DFT results

r2SCAN meta-GGA gives CaMg7 [P-6m2] (remark: metallic, and in good metals electrons carry most of the heat) a bulk over shear modulus of 3.15, a longitudinal sound speed of 5.28 km/s, a transverse sound speed of 2.49 km/s, a mean sound speed of 2.80 km/s, a Debye temperature of 286 K and a minimum lattice thermal conductivity of 0.67 W/(m K).
r2SCAN meta-GGA gives cubic AgSeF6 [Fm-3m] (remark: metallic, and in good metals electrons carry most of the heat) a bulk over shear modulus of 3.89, a longitudinal sound speed of 4.39 km/s, a transverse sound speed of 1.92 km/s, a mean sound speed of 2.17 km/s, a Debye temperature of 248 K and a minimum lattice thermal conductivity of 0.67 W/(m K).
r2SCAN meta-GGA gives SrPbHgO2Cl2 [Cm] a bulk over shear modulus of 2.69, a longitudinal sound speed of 3.16 km/s, a transverse sound speed of 1.57 km/s, a mean sound speed of 1.77 km/s, a Debye temperature of 188 K and a minimum lattice thermal conductivity of 0.45 W/(m K).
r2SCAN meta-GGA gives cubic ScCoPtAl [F-43m] (remark: metallic, and in good metals electrons carry most of the heat) a bulk over shear modulus of 2.00, a longitudinal sound speed of 5.26 km/s, a transverse sound speed of 2.88 km/s, a mean sound speed of 3.21 km/s, a Debye temperature of 389 K and a minimum lattice thermal conductivity of 1.0 W/(m K).
r2SCAN meta-GGA predicts that double perovskite Sr2TbRuO6 has a bulk over shear modulus of 2.11, a longitudinal sound speed of 6.20 km/s, a transverse sound speed of 3.34 km/s, a mean sound speed of 3.73 km/s, a Debye temperature of 463 K and a minimum lattice thermal conductivity of 1.2 W/(m K).
r²SCAN+U gives double perovskite Sr2CoTeO6 a bulk over shear modulus of 2.43, a longitudinal sound speed of 5.99 km/s, a transverse sound speed of 3.09 km/s, a mean sound speed of 3.46 km/s, a Debye temperature of 442 K and a minimum lattice thermal conductivity of 1.2 W/(m K).
r²SCAN+U gives Y3CoO6 [Cmc21] a bulk over shear modulus of 2.41, a longitudinal sound speed of 6.47 km/s, a transverse sound speed of 3.34 km/s, a mean sound speed of 3.74 km/s, a Debye temperature of 471 K and a minimum lattice thermal conductivity of 1.3 W/(m K).
r2SCAN meta-GGA gives Zr10VBi5 [I422] (remark: metallic, and in good metals electrons carry most of the heat) a bulk over shear modulus of 2.07, a longitudinal sound speed of 4.36 km/s, a transverse sound speed of 2.36 km/s, a mean sound speed of 2.64 km/s, a Debye temperature of 276 K and a minimum lattice thermal conductivity of 0.63 W/(m K).
In the lab, Cu2ZnSnS4 (I-4) shows a Debye temperature of 302 K (single crystal, calorimetric, heat capacity below 7 K). r2SCAN meta-GGA gives Cu2ZnSnS4 [P-42m] a bulk over shear modulus of 2.44, a longitudinal sound speed of 5.11 km/s, a transverse sound speed of 2.63 km/s, a mean sound speed of 2.94 km/s, a Debye temperature of 324 K and a minimum lattice thermal conductivity of 0.79 W/(m K).
r2SCAN meta-GGA gives tetragonal BaRu4B4 [P42/n] (remark: metallic, and in good metals electrons carry most of the heat) a bulk over shear modulus of 2.33, a longitudinal sound speed of 6.30 km/s, a transverse sound speed of 3.29 km/s, a mean sound speed of 3.68 km/s, a Debye temperature of 465 K and a minimum lattice thermal conductivity of 1.3 W/(m K).
r²SCAN+rVV10 gives orthorhombic Ba3In2P4 [Pnnm] a bulk over shear modulus of 1.65, a longitudinal sound speed of 4.11 km/s, a transverse sound speed of 2.38 km/s, a mean sound speed of 2.64 km/s, a Debye temperature of 253 K and a minimum lattice thermal conductivity of 0.51 W/(m K).
r2SCAN meta-GGA predicts that orthorhombic Pd8InBi2 [Immm] (remark: metallic, and in good metals electrons carry most of the heat) has a bulk over shear modulus of 3.63, a longitudinal sound speed of 3.98 km/s, a transverse sound speed of 1.78 km/s, a mean sound speed of 2.01 km/s, a Debye temperature of 230 K and a minimum lattice thermal conductivity of 0.62 W/(m K).
r2SCAN meta-GGA predicts that hexagonal PdAg2Zn6 [P-62m] (remark: metallic, and in good metals electrons carry most of the heat) has a bulk over shear modulus of 7.30, a longitudinal sound speed of 3.77 km/s, a transverse sound speed of 1.28 km/s, a mean sound speed of 1.46 km/s, a Debye temperature of 176 K and a minimum lattice thermal conductivity of 0.58 W/(m K).
r2SCAN meta-GGA predicts that orthorhombic Ba2SrGa2Si2 [Immm] (remark: metallic, and in good metals electrons carry most of the heat) has a bulk over shear modulus of 1.46, a longitudinal sound speed of 4.00 km/s, a transverse sound speed of 2.39 km/s, a mean sound speed of 2.65 km/s, a Debye temperature of 256 K and a minimum lattice thermal conductivity of 0.51 W/(m K).
r2SCAN meta-GGA predicts that monoclinic Sc2Fe2Ga2C [C2/m] (remark: metallic, and in good metals electrons carry most of the heat) has a bulk over shear modulus of 1.74, a longitudinal sound speed of 5.87 km/s, a transverse sound speed of 3.35 km/s, a mean sound speed of 3.72 km/s, a Debye temperature of 450 K and a minimum lattice thermal conductivity of 1.2 W/(m K).
r2SCAN meta-GGA predicts that orthorhombic Nb5Ir [Cmmm] (remark: metallic, and in good metals electrons carry most of the heat) has a bulk over shear modulus of 2.53, a longitudinal sound speed of 5.53 km/s, a transverse sound speed of 2.82 km/s, a mean sound speed of 3.16 km/s, a Debye temperature of 364 K and a minimum lattice thermal conductivity of 0.93 W/(m K).
r²SCAN+rVV10 gives monoclinic C10H11N3O [Cc] a bulk over shear modulus of 2.04, a longitudinal sound speed of 3.98 km/s, a transverse sound speed of 2.17 km/s, a mean sound speed of 2.42 km/s, a Debye temperature of 342 K and a minimum lattice thermal conductivity of 1.0 W/(m K).
r2SCAN meta-GGA predicts that LiInGeO4 [Pnma] has a bulk over shear modulus of 1.82, a longitudinal sound speed of 5.84 km/s, a transverse sound speed of 3.29 km/s, a mean sound speed of 3.66 km/s, a Debye temperature of 480 K and a minimum lattice thermal conductivity of 1.3 W/(m K).
r2SCAN meta-GGA predicts that hexagonal ordered HfSb0.25As0.25P0.5 [P-6m2] (remark: metallic, and in good metals electrons carry most of the heat) has a bulk over shear modulus of 1.69, a longitudinal sound speed of 4.88 km/s, a transverse sound speed of 2.81 km/s, a mean sound speed of 3.12 km/s, a Debye temperature of 344 K and a minimum lattice thermal conductivity of 0.80 W/(m K).
r2SCAN meta-GGA predicts that orthorhombic Ba2Sr2Y2Cu6O13 [Fmm2] has a bulk over shear modulus of 2.19, a longitudinal sound speed of 5.55 km/s, a transverse sound speed of 2.95 km/s, a mean sound speed of 3.30 km/s, a Debye temperature of 411 K and a minimum lattice thermal conductivity of 1.1 W/(m K).
r2SCAN meta-GGA gives CaRuF5 [P21/c] a bulk over shear modulus of 2.12, a longitudinal sound speed of 4.75 km/s, a transverse sound speed of 2.56 km/s, a mean sound speed of 2.85 km/s, a Debye temperature of 348 K and a minimum lattice thermal conductivity of 0.92 W/(m K).
r2SCAN meta-GGA gives Mn4Ga2CN [P-3m1] (remark: metallic, and in good metals electrons carry most of the heat) a bulk over shear modulus of 1.35, a longitudinal sound speed of 5.98 km/s, a transverse sound speed of 3.65 km/s, a mean sound speed of 4.03 km/s, a Debye temperature of 528 K and a minimum lattice thermal conductivity of 1.4 W/(m K).
r2SCAN meta-GGA gives tetragonal TmNi4As2 [P42/mnm] (remark: metallic, and in good metals electrons carry most of the heat) a bulk over shear modulus of 2.39, a longitudinal sound speed of 5.17 km/s, a transverse sound speed of 2.68 km/s, a mean sound speed of 3.00 km/s, a Debye temperature of 374 K and a minimum lattice thermal conductivity of 1.0 W/(m K).
r²SCAN+rVV10 gives Mg3[BPO4(OH)3]2·6H2O [P-1] a bulk over shear modulus of 1.52, a longitudinal sound speed of 6.85 km/s, a transverse sound speed of 4.06 km/s, a mean sound speed of 4.49 km/s, a Debye temperature of 668 K and a minimum lattice thermal conductivity of 2.1 W/(m K).
r2SCAN meta-GGA predicts that orthorhombic CaLaRhPd [Amm2] (remark: metallic, and in good metals electrons carry most of the heat) has a bulk over shear modulus of 2.77, a longitudinal sound speed of 3.80 km/s, a transverse sound speed of 1.88 km/s, a mean sound speed of 2.11 km/s, a Debye temperature of 219 K and a minimum lattice thermal conductivity of 0.51 W/(m K).
r2SCAN meta-GGA gives orthorhombic HfTi2S [Cmcm] (remark: metallic, and in good metals electrons carry most of the heat) a bulk over shear modulus of 1.71, a longitudinal sound speed of 5.82 km/s, a transverse sound speed of 3.34 km/s, a mean sound speed of 3.71 km/s, a Debye temperature of 437 K and a minimum lattice thermal conductivity of 1.1 W/(m K).
r2SCAN meta-GGA predicts that Sc3Pt2CuIn3 [P-62m] (remark: metallic, and in good metals electrons carry most of the heat) has a bulk over shear modulus of 2.06, a longitudinal sound speed of 4.53 km/s, a transverse sound speed of 2.46 km/s, a mean sound speed of 2.75 km/s, a Debye temperature of 307 K and a minimum lattice thermal conductivity of 0.74 W/(m K).
r2SCAN meta-GGA predicts that hexagonal MnTa3S6 [P6322] (remark: metallic, and in good metals electrons carry most of the heat) has a bulk over shear modulus of 1.45, a longitudinal sound speed of 4.64 km/s, a transverse sound speed of 2.78 km/s, a mean sound speed of 3.08 km/s, a Debye temperature of 348 K and a minimum lattice thermal conductivity of 0.82 W/(m K).
r2SCAN meta-GGA predicts that trigonal BaCuTeO6 [P312] has a bulk over shear modulus of 2.33, a longitudinal sound speed of 5.25 km/s, a transverse sound speed of 2.75 km/s, a mean sound speed of 3.07 km/s, a Debye temperature of 373 K and a minimum lattice thermal conductivity of 1.0 W/(m K).
r²SCAN+rVV10 predicts that hexagonal Sr2PdAuSb2 [P-6m2] (remark: metallic, and in good metals electrons carry most of the heat) has a bulk over shear modulus of 2.07, a longitudinal sound speed of 3.68 km/s, a transverse sound speed of 2.00 km/s, a mean sound speed of 2.23 km/s, a Debye temperature of 220 K and a minimum lattice thermal conductivity of 0.47 W/(m K).
r2SCAN meta-GGA gives hexagonal Lu5Si3 [P63/mcm] (remark: metallic, and in good metals electrons carry most of the heat) a bulk over shear modulus of 1.24, a longitudinal sound speed of 4.44 km/s, a transverse sound speed of 2.76 km/s, a mean sound speed of 3.05 km/s, a Debye temperature of 323 K and a minimum lattice thermal conductivity of 0.70 W/(m K).
r2SCAN meta-GGA gives ScMg4 [I4/mmm] (remark: metallic, and in good metals electrons carry most of the heat) a bulk over shear modulus of 2.02, a longitudinal sound speed of 5.89 km/s, a transverse sound speed of 3.22 km/s, a mean sound speed of 3.59 km/s, a Debye temperature of 377 K and a minimum lattice thermal conductivity of 0.85 W/(m K).